DFT results

RbLiWO4 [Cc]
functional: r2SCAN
theoretical band gap: 5.36 eV

beta′-MoO₃
functional: DD-r²SCANH with spin-orbit coupling
theoretical band gap: 3.22 eV
experiment: MoO3 (orthorhombic alpha-MoO3, Pnma): band gap = 3.2 eV

trigonal Cs₂PtF₆ [P3̄m1]
functional: HSE06
theoretical band gap: 4.96 eV

tetragonal Ba₂Cu₂CoO₂S₂ [I4/mmm]
functional: r2SCAN
theoretical band gap: 0.93 eV

LiSiON [Iba2]
functional: HSE06
theoretical band gap: 6.33 eV

rhombohedral Mg₂P₂Se₆ [R3̄]
functional: HSE06
theoretical band gap: 3.01 eV

MgSe2I [P2]
functional: HSE06
theoretical band gap: 1.82 eV

triclinic (S₆)(NH₃) [P1]
functional: HSE06
theoretical band gap: 2.71 eV

tetragonal KAgMoS₄ [I4̄]
functional: HSE06
theoretical band gap: 2.00 eV

orthorhombic Cs₂HgSn [Cmme]
functional: HSE06
theoretical band gap: 0.62 eV

cubic CaSiF₆ [Fm3̄m]
functional: PBE0
theoretical band gap: 10.45 eV

HgHfSe2 [R-3m]
functional: HSE06
theoretical band gap: 0.79 eV

orthorhombic BaHf₂O₅ [Cmmm]
functional: GW (G0W0 from r²SCAN)
theoretical band gap: 5.33 eV

Ca2FeTaO6 [R3]
functional: r²SCAN+U
theoretical band gap: 2.91 eV

tetragonal NaLaO₂ [I4₁/amd]
functional: HSE06
theoretical band gap: 4.74 eV

monoclinic Sb₂S₃ [Cm]
functional: r²SCAN+rVV10
theoretical band gap: 0.91 eV
experiment: Sb2S3 (orthorhombic stibnite, Pnma): band gap = 1.7 eV (single crystal, optical absorption)

Tl2TeCl6 [P21/c]
functional: HSE06
theoretical band gap: 3.24 eV

alpha-Bi₂Se₃
functional: HSE06
theoretical band gap: 0.88 eV
experiment: band gap = 0.3 eV (298 K)

hexagonal PbF₂ [P6̄2m]
functional: G0W0 with spin-orbit coupling
theoretical band gap: 5.17 eV
experiment: PbF2 (CaF2 type, Fm-3m): band gap = 5.0 eV (approximate)

cubic Li₃Sb [Pm3̄n]
functional: PBE
theoretical band gap: 0.45 eV
experiment: Li3Sb (hexagonal, P63/mmc): band gap = 1.0 eV (n-type)

rhombohedral TlAl(SO₄)₂ [R3̄m]
functional: HSE06
theoretical band gap: 5.73 eV

hexagonal LiCaSb [P6₃mc]
functional: HSE06
theoretical band gap: 0.95 eV

SrIF [R-3m]
functional: rev-vdW-DF2
theoretical band gap: 2.89 eV

tetragonal K₂PdBr₄ [P4/mmm]
functional: HSE06
theoretical band gap: 2.56 eV
experiment: optical gap = 1.82 eV (single crystal, 8 K, optical absorption)

orthorhombic LiSbS₂ [Pna2₁]
functional: HSE06
theoretical band gap: 1.21 eV

orthorhombic SbAs [Imm2]
functional: r²SCAN+rVV10
theoretical band gap: 0.00 eV
experiment: SbAs (R3m): band gap = 0 eV (metallic, no gap)

Li3BiS4 [I-42m]
functional: HSE06
theoretical band gap: 2.11 eV

monoclinic Li₂Sr₂MnN₄ [Cc]
functional: r2SCAN
theoretical band gap: 0.00 eV

tetragonal KCrF₃ [P4/mmm]
functional: r²SCAN+U
theoretical band gap: 1.71 eV

monoclinic Tl₂AgVCl₆ [C2/m]
functional: r²SCAN+U
theoretical band gap: 1.35 eV

BePO2N [Cc]
functional: an optimally tuned hybrid
theoretical band gap: 9.57 eV

monoclinic PdBrCl [Pc]
functional: HSE06
theoretical band gap: 1.79 eV